{"compound": "K2 O6 Sn1 W1", "space_group": "Fm-3m", "method": "WC", "remark": "doubtful", "hole mass (harmonic mean over directions) [m_e]": 1.426}
{"compound": "F6 Ge4 S1", "space_group": "R3", "method": "rVV10", "elastic constant C13 [GPa]": 17.22, "elastic constant C33 [GPa]": 23.33, "elastic constant C44 [GPa]": 11.24, "Poisson's ratio (Hill average)": 0.328}
{"compound": "Ir1 Pt1", "space_group": "Pmmn", "method": "vdW-DF2", "density of states within about 0.2 eV of the Fermi level [states/eV per atom]": 1.153, "mean Fermi velocity [10⁵ m/s]": 3.918, "Drude plasma energy (mean over directions) [eV]": 6.827, "resistivity times mean free path, ρλ (mean over directions) [10⁻¹⁶ Ω m²]": 5.599}
{"compound": "Ba1 Cd2 Sb1", "space_group": "P4mm", "method": "HISS", "density of states within about 0.2 eV of the Fermi level [states/eV per atom]": 0.429, "mean Fermi velocity [10⁵ m/s]": 5.122, "elastic constant C11 [GPa]": 68.15, "elastic constant C12 [GPa]": 14.75, "elastic constant C13 [GPa]": 18.78, "elastic constant C33 [GPa]": 46.45}
{"compound": "SnMgSSe", "space_group": "P-4m2", "method": "PBEsol", "volume [Å³/atom]": 29.3}
{"compound": "As1 B5 N3 P1", "space_group": "Imm2", "method": "PET-OMAD-S (machine-learned potential)", "volume [Å³/atom]": 8.2}
{"compound": "Bi1 I1 S2 Zn1", "space_group": "C2/m", "method": "PET-OMat-S (machine-learned potential)", "formation energy [eV/atom]": -0.46}
{"compound": "Au1 Ga1 S1 Se1", "space_group": "R3m", "method": "r2SCAN+D3(BJ)", "computed band gap [eV]": 0.00}
{"compound": "ordered MoSSe0.5Te0.5", "space_group": "Cm", "method": "HSEsol", "computed band gap [eV]": 1.08}
{"compound": "CdHg2ZnS4", "space_group": "P3m1", "method": "PET-OMAD-S (machine-learned potential)", "volume [Å³/atom]": 23.6}
{"compound": "Mn2 O8 Sr3", "space_group": "R-3m", "method": "r2SCAN", "electron effective mass [m_e]": 1.71}
{"compound": "As1 Cu1 Zn1", "space_group": "Cmcm", "method": "r2SCAN+rVV10", "computed band gap [eV]": 0.00}
{"compound": "TiRh2In", "space_group": "Fm-3m", "method": "LDA", "remark": "without LO-TO splitting", "highest zone-center phonon [cm-1]": 208}
{"compound": "Cs2 Ir3 Rb1 S6", "space_group": "Cm", "method": "WC", "remark": "doubtful: it includes the strain energy of another functional's geometry", "energy of mixing from CsIrS2 and RbIrS2 in the R3m structure [meV/atom]": 3.222}
{"compound": "SiC", "space_group": "P42/mnm", "system": "-3% uniaxial strain along [100]", "method": "r2SCAN+D4", "volume [Å³/atom]": 10.5, "expt.": "unstrained SiC (R3m): volume 10.35 Å³/atom (diffraction)"}
{"compound": "Ga2 Pt1 Rh1 Ti2", "space_group": "P-6m2", "method": "r2SCAN", "resistivity from phonons at 300 K (in the basal plane) [μΩ cm]": 42.88, "resistivity from phonons at 300 K (along c) [μΩ cm]": 20.18, "electron-phonon coupling constant λ": 0.731, "electrons' mean free path at 300 K [nm]": 3.991}
{"compound": "Bi1 Cd4 P2 Rb1", "space_group": "R-3m", "method": "HSEsol+SOC", "computed band gap [eV]": 0.00}
{"compound": "O4 V1 Y1", "space_group": "I41/amd", "system": "under an applied pressure of 3 GPa", "method": "HSE06+BSE", "binding energy of the lowest direct exciton [eV]": 1.031, "energy of the lowest bright exciton [eV]": 3.984, "refractive index at 589 nm with excitons": 2.125, "expt.": "O4 V1 Y1 (zircon type, I41/amd) at ambient pressure: refractive index 1.98 (at 589 nm, synthetic)"}
{"compound": "trigonal Se", "system": "(11-20)-plane biaxial strain: +1.6%", "method": "PBEsol+D3", "remark": "doubtful: it relaxed to a cell whose proportions differ from the given one's by over 8%", "volume [Å³/atom]": 23.4, "expt.": "unstrained Se (P3221): volume 27.10 Å³/atom (diffraction)"}
{"compound": "ZnCdSn2Sb4", "space_group": "I-4", "method": "B3PW91", "computed smallest direct gap [eV]": 0.277}
{"compound": "In1 La2 Mg1 N1", "space_group": "P4/mmm", "method": "HSE06", "computed band gap [eV]": 0.00}
{"compound": "Co2 Fe3", "space_group": "Fmmm", "method": "LDA", "density of states within about 0.4 eV of the Fermi level [states/eV per atom]": 1.156, "spin polarisation near the Fermi level [%]": -32.67, "largest spin moment on one atom [μB]": 2.429}
{"compound": "BaSrTe2", "space_group": "R-3m", "system": "-1.5% uniaxial strain along [11-20]", "method": "r2SCAN", "lattice constant c [Å]": 23.99, "density [g/cm³]": 4.918, "mean distance to the nearest neighbour [Å]": 3.400, "shortest distance from Ba to its first shell of neighbours [Å]": 3.492, "longest distance from Ba to its first shell of neighbours [Å]": 3.504, "mean transverse strain [%]": 0.431}
{"compound": "Br3 Cd1 P1 Zn2", "space_group": "Pm", "method": "HSE06", "computed band gap [eV]": 2.57}